Calculated properties

Formula & Space group & Case & Method & Calculated energy band gap [eV] & lab value \\
\hline
monoclinic GeMoS2Se2 & Cm & - & DFT-PBE & 0.00 & - \\
tetragonal ordered Sn0.125Si0.875 & I-42m & in the unit cell of GeSi7 & HSE06@PBE & 0.86 & - \\
GaTe & - & sheet, in the unit cell of GaSe & DFT-HSE06 & 1.54 & - \\
NiPS3 & C2/m & - & PBE+D3(BJ) & 0.45 & band gap = 1.6 eV \\
hexagonal TaSiC2 & P63mc & - & AM05 & 0.00 & - \\
tetragonal PdMg2Zn & P4/mmm & - & revPBE & 0.00 & - \\
YPb2TaO6 & P4/mmm & on the lattice of ScPb2TaO6 & DFT-r2SCAN & 1.75 & - \\
Zn5Se4Te & I-4m2 & - & DFT-PBE & 1.07 & - \\
NiAs-type CoSb & - & - & LAK & 0.00 & - \\
orthorhombic SrTiO3 & Amm2 & - & GW (G0W0@PBEsol) & 3.65 & SrTiO3 (perovskite): band gap = 3.2 eV (indirect, approximate) \\
Mn2TiSnO6 & R3 & - & DFT-r2SCAN & 1.27 & - \\
tetragonal ZnPbS2 & P4/mmm & - & DFT-r2SCAN & 0.00 & - \\
tetragonal ordered Ga0.2Al0.8P & I-4m2 & +1% equibiaxial strain in (001) & DFT-HSE06 & 2.21 & - \\
Sc3InN4 & R-3m & - & DFT-PBEsol & 0.63 & - \\
InAlN2 & R3m & on the lattice of InGaN2 & DFT (LDA) & 0.73 & Al0.5In0.5N (alloy, wurtzite, P63mc): optical gap = 2.56 eV (film, sputtered on sapphire, degenerate n-type 10^20-10^21 cm-3, Burstein-Moss shifted) \\
monoclinic ordered Ga0.5Al1.5O3 & Cm & - & HSE06@PBE & 5.66 & Ga0.5Al1.5O3 (alloy, R-3c): band gap = 7.88 eV (film, XPS energy-loss onset) \\
tetragonal CaAl2ZrO6 & P4/mmm & - & HSE06@PBE & 3.63 & - \\
Cd4S3Se & P3m1 & - & GLLB-SC & 1.74 & - \\
Ni3Al2 & P4/mmm & - & DFT-PBE & 0.00 & - \\
monoclinic GaAlO3 & Cm & - & DFT-PBE & 3.29 & GaAlO3 (alloy, R-3c): band gap = 6.45 eV (film, XPS energy-loss onset) \\
HfMoS2Te2 & P3m1 & -0.8% biaxial strain in the (0001) plane & SCAN & 0.00 & - \\
monoclinic ordered WSe0.25Te1.75 & Pm & - & DFT (LDA) & 0.74 & - \\
CsCNS & Pnma & +1% biaxial strain in the (001) plane & HSE06@PBE & 5.39 & - \\
monoclinic SnReS2Se2 & Cm & - & HSEsol & 0.00 & - \\